At the DFT-PBEsol level, CaZnGa3 [I4mm] shows an atomic volume of 18.8 Å³/atom.

According to hybrid DFT (HSE06), the (110) surface of TiCo2Al2 [I4mm] (11.9 Å film) has a theoretical band gap of 0.00 eV.

At the DFT (r2SCAN) level, B substituting for C in Sn2Ge3C [P3m1] (1 in every 4 substituted) shows a length of lattice vector a of 3.950 angstrom, a unit-cell parameter c of 9.989 angstrom, an average distance from the dopant site to its nearest neighbor of 2.060 angstrom and a lattice volume change on a per-atom basis of 0.095 %.

At the hybrid DFT (HSE06) level, a neutral C vacancy in HfZr4C4 [I4/m] (36-atom cell, chemical potentials of the pure elements) (remark: doubtful: it includes the strain energy of another functional's geometry) shows an energy of formation of 2.14 eV.

According to DFT (LDA), RhPb2 [I4/mcm] has a density of states within about 0.4 eV of the Fermi energy of 0.580 states/eV per atom.

At the DFT (LDA) level, Sr2Cu2SbAs [Imma] (remark: doubtful: it includes the strain energy of another functional's geometry) shows a ΔHf of -0.69 eV per atom.

According to DFT (r2SCAN), Pt substituting for vanadium in L12 VIr3 (1 in every 8 substituted) has a density of states within about 0.4 eV of the Fermi energy of 0.673 states/eV per atom.

At the DFT (LDA) level, Pd4Se [P-421c] shows a density of states within about 0.4 eV of the Fermi energy of 0.583 states/eV per atom.

According to PET-OMat-S (machine-learned potential), the (11-20) surface plane of RbCrSe2 [R-3m] (3.8 Å thin film) has a surface formation energy of 0.18 J m⁻².

At the DFT (r2SCAN) level, Sn substituting for Ge in Mg2Ir5B2Ge [P4/mbm] (1 in every 4 substituted) shows a density of states within about 0.4 eV of the Fermi energy of 0.150 states/eV per atom.

As measured, CaSnO3 (Pnma) has an ionisation energy of 8.207 eV (film, 17 nm, in situ UPS). According to mBEEF, the (110) surface plane of post-perovskite CaSnO3 (6.0 Å thin film) has a valence band maximum below the vacuum level of 5.48 eV.

At the hybrid DFT (HSE06) level, the (110) surface plane of SrAgBi [F-43m] (10.0 Å thin film) shows a valence band maximum below the vacuum level of 3.91 eV.

According to rMS-RPBEl, the (001) surface plane of Nb2Ni7 [C2/m] (11.7 Å thin film) has a density of states within about 0.2 eV of the Fermi energy of 0.899 states/eV per atom.

At the PET-OMat-S (machine-learned potential) level, Ti8Mo4NiRh3 [Pm-3m] shows a bulk modulus K of 178 GPa.

According to DFT-PBEsol, Ta substituting for Zr (site 1 of 2) in Zr3Ir2NiZnAl2 [Cm] (1 in every 9 substituted) has a substitutional energy of 0.85 eV.

According to r²SCAN+D3(BJ)-ATM, the (11-20) surface of AlGeO3 [P-31m] (7.3 Å film) has a conduction band minimum below the vacuum level of 4.59 eV.

According to hybrid DFT (HSE06), the (110) surface plane of Ti4Nb3 [I4/mmm] (9.2 Å thin film) has a theoretical band gap of 0.00 eV.

At the DFT (r2SCAN) level, TiFeSi [Pnma] (remark: doubtful: it includes the strain energy of another functional's geometry) shows a ΔHf of -0.60 eV per atom.

At the r²SCAN+D3(BJ) level, Ga2Te5 [C2/m] shows an electron band mass of 0.42 mₑ.

At the hybrid DFT (HSE06) level, the (010) surface plane of Y2Rh2Zn [C2/c] (5.3 Å thin film) shows a work function Φ of 3.13 eV.

According to hybrid DFT (HSE06), a neutral Li interstitial in Ga3AlP2As2 [Pm] (32-atom cell, from the pure elements) (remark: doubtful: it includes the strain energy of another functional's geometry) has an energy of formation of 0.86 eV.

According to PBEsol+D3, a thin (0001)-oriented layer of Ag4Cu (film thickness ~11 Å, {111}-oriented with respect to the parent cubic axes, Au in place of the outermost Ag) has a density of states within about 0.2 eV of the Fermi energy of 0.293 states/eV per atom.

At the HISS level, the (11-20) surface plane of YNi4Ga2Al [R-3m] (4.0 Å thin film) shows a density of states within about 0.2 eV of the Fermi energy of 0.494 states/eV per atom.

At the DFT (r2SCAN) level, Ga substituting for Zn (site 2 of 2) in MgCdZnSe3 [P3m1] (1 in every 6 substituted) (remark: doubtful: the moment doesn't fit the electron count, so bands are partly filled on this k-mesh) shows a total spin moment ms of the cell of 0.778 μ_B and a maximum spin magnetic moment on a single atom of 0.201 μ_B.

At the DFT-PBEsol level, the (10-11) surface of HfCu2 [P6/mmm] (6.7 Å film) shows a work function Φ of 4.09 eV.

At the rMS-RPBEl level, the (010) surface of InAl4As2Sb3 [Cm] (4.3 Å film) shows a theoretical band gap of 1.73 eV.

At the DFT (LDA) level, the (110) surface plane of Nb2WMo [F-43m] (9.0 Å thin film) (remark: doubtful) shows a density of states within about 0.2 eV of the Fermi energy of 0.914 states/eV per atom.

At the DFT-PBEsol level, P substituting for C (site 2 of 4) in Ta3Nb4C7 [R-3m] (P doping level: 4.76%) shows a density of states within about 0.4 eV of the Fermi energy of 0.344 states/eV per atom.

According to HLE17, a nanosheet of C3NH5Br [P-1] (1L nanosheet) (remark: doubtful) has an electron band mass of 3.53 mₑ.

At the PBEsol+D3(BJ) level, Cd substituting for Ga (site 2 of 4) in Ga4Se3S [P-6m2] (Cd doping level: 3.12%) (remark: doubtful) shows a total spin moment ms of the cell of 0.072 μ_B and a maximum spin magnetic moment on a single atom of 0.007 μ_B.

At the DFT (LDA) level, the (110) surface of Pb5SnS6 [P2/m] (7.2 Å film) (remark: doubtful: it includes the strain energy of another functional's geometry) shows a surface formation energy of 0.57 J m⁻².

At the mBEEF level, Ti substituting for vanadium (site 3 of 3) in Ta4V3Rh [P4/mmm] (1 in every 12 substituted) shows a density of states within about 0.4 eV of the Fermi energy of 1.111 states/eV per atom.